Computed values

When orthorhombic TiW (Cmme) is calculated with PBE, the theoretical density is 11.63 g/cm^3, the mean NN distance is 2.726 Å, the length of lattice vector a is 3.161 Å, the unit-cell parameter b is 4.574 Å, the c is 9.148 Å and the average of the 14 shortest interatomic distances from the Ti site is 2.994 Å.
We ran PBE on tetragonal magnesium gallium selenide (MgGa2Se4) (I-42m) and found that its orientationally averaged effective hole mass (harmonic average) is 0.697 m0.
When monoclinic AlNO4 (P2_1) is calculated with PBE, the calculated minimum vertical band gap is 5.785 eV.
When rhombohedral NiCoO2 (R-3m) (at the lattice parameters of PtCoO2) is calculated with PBE, the net magnetization is 0.1 μB per atom.
When Pt3Cd3Sn2 (Pmm2) is calculated with rSCAN (remark: doubtful: it includes the strain energy of another functional's geometry), the formation enthalpy is -0.2 eV atom⁻¹.
When rhombohedral silver thioarsenite (Ag3AsS3) (R3c) (-3% axial strain in the [0001] direction) is calculated with PBEsol, the CBM effective mass is 0.46 m0.
When monoclinic YInAlN3 (C2/m) is calculated with PBE, the CBM effective mass is 0.17 m0.
We ran GLLB-SC on 2H-ScCuO2 (P63/mmc) and found that its calculated minimum vertical band gap is 4.654 eV. Measurements on ScCuO2 (3-layer polytype, R-3m) find an optical gap of 3.88 eV (powder, UV-vis absorption spectra).